1. Nd2Zr2O7 (Fd-3m): r2SCAN+D3 cell parameter a 10.682 Å; vs experimental value: a = 10.66 Å (pyrochlore, single crystal, 6 K, neutron diffraction)
2. rock-salt NdN: HSEsol cell parameter a 5.110 Å; vs experimental value: a = 5.15 Å (NaCl type)